First-principles data

| Compound | Space group | Case | Theory | Remark | Result | measured |
|---|---|---|---|---|---|---|
| NiIrSe4 | C2/m | neutral Ir vacancy, 36-atom supercell, referenced to the pure elements | PET-OMat-S (machine-learned potential) | doubtful: it includes the strain energy of another functional's geometry | formation energy 1.4 eV | - |
| TiHfS2Se2 | C2/m | freestanding sheet, 1 ML | r²SCAN+D3(BJ) | - | ionisation energy 5.9 eV | - |
| GaSeF | Pnnm | - | SevenNet-l3i5+D3(BJ) (machine-learned potential) | - | ΔEf -1.4 eV/atom | - |
| Y2PTe | R-3m | neutral Y interstitial, 28-atom supercell, referenced to the pure elements | LDA | doubtful: it includes the strain energy of another functional's geometry | formation energy 3.5 eV | - |
| Sc2HfPd3Ge3 | Amm2 | (110) surface, 7.3 Å film | PBEsol | - | electronic density of states near the Fermi level (within about 0.2 eV) 0.588 states/eV per atom | - |
| Ni3CoFe2(010) surface | Cmmm | d_slab = 5.2 Å | HSE06 | doubtful: it includes the strain energy of another functional's geometry | surface energy 2.3 J/m² | - |
| Zn2OS | I-42d | (110) surface, 5.2 Å film | WC | doubtful: it includes the strain energy of another functional's geometry | surface energy 0.8 J/m² | - |
| CsCl-type AlRu | - | vanadium-on-Ru substitution, substituted fraction x = 1/16 | r2SCAN | - | unit-cell edge length a 2.988 angstrom; change in average atomic volume 0.610 % | - |
| TiHfN2 | R3m | neutral B in an interstitial position, supercell size: 28 atoms | r2SCAN | - | largest atomic shift in the host crystal 0.293 angstrom | - |
| Ge | C2/m | - | r2SCAN | - | volume per atom 19 A^3/atom | Ge (Fd-3m): volume 22.63 Å³/atom (298 K, diffraction) |
| ZnSrO2(010) surface | Pnma | d_slab = 6.6 Å | r2SCAN | - | surface energy 1.1 J/m² | - |
| ZrSc5P6(010) surface | C2/m | d_slab = 11.1 Å | BEEF-vdW | doubtful: it includes the strain energy of another functional's geometry | surface energy 1.5 J/m² | - |